- TaNb<sub>2</sub>VO<sub>10</sub> [Cm], at 6 GPa: r²SCAN cell parameter a 7.473 Å, lattice parameter b 7.369 Å, c-axis length 6.944 Å, theoretical density 5.535 g/cm³, mean distance to the closest neighbouring atom 1.847 Å, minimum first-shell distance around Nb 1.885 Å
- C<sub>3</sub>Si<sub>7</sub> [Cm]: optB88-vdW electronic DOS in a window of about ±0.2 eV centered on the Fermi energy 0.103 states/eV per atom
- Y2Si2Se7 [C2/m]: MACE-MPA-0 (machine-learned potential) enthalpy of formation -0.90 eV per atom
- NbNi<sub>3</sub> [P6<sub>3</sub>/mmc]: GGA-PBEsol mean atomic volume 11.9 A^3/atom; vs lab value: NbNi3 (Pmmn): volume 12.32 Å³/atom (diffraction)